| formula | symmetry | system | method | remark | result | expt. |
|---|---|---|---|---|---|---|
| fergusonite YNbO4 | - | antimony substitutional on yttrium, 1 in 4 | HSE | - | calculated widest gap near the Fermi level 3.544 eV; calculated gap between filled and empty levels 3.544 eV | undoped YNbO4 (monoclinic fergusonite, C2/c): band gap 4.56 eV (powder, 300 K, diffuse reflectance) |
| SrBPO5 | P3121 | - | optB88-vdW | - | calculated widest gap near the Fermi level 5.619 eV; calculated gap between filled and empty levels 5.619 eV | - |
| In4TeSe2S | Pm | neutral O interstitial, 32-atom cell | DD-r2SCANH+SOC | - | calculated widest gap near the Fermi level 1.353 eV; calculated gap between filled and empty levels 1.353 eV | - |
| rock-salt CdS | Fm-3m | - | HSE | - | calculated widest gap near the Fermi level 1.239 eV; calculated gap between filled and empty levels 1.239 eV | CdS (P63mc): band gap 2.4 eV (295 K) |
| CoAlCl6 | - | Zn substituting for Co in a sheet, 1 in 4 | HISS | doubtful: the result may owe much to the strain of another method's geometry | calculated widest gap near the Fermi level 3.196 eV; calculated gap between filled and empty levels 0.205 eV | - |
| B8N3P4As | Pmm2 | - | HSE | - | calculated widest gap near the Fermi level 1.236 eV; calculated gap between filled and empty levels 1.236 eV | - |
| H4MnAs3NS6 | #146 | oxygen substitutional on nitrogen, 1 in 4 | HSE | doubtful: the k-mesh, or the interpolation on it, may be too coarse | calculated widest gap near the Fermi level 2.285 eV | undoped H4MnAs3NS6 (R3): band gap 2.08 eV (optical absorption edge) |
| NaYP2S6 | #2 | - | DD-r2SCANH | - | calculated widest gap near the Fermi level 4.208 eV; calculated gap between filled and empty levels 4.208 eV | - |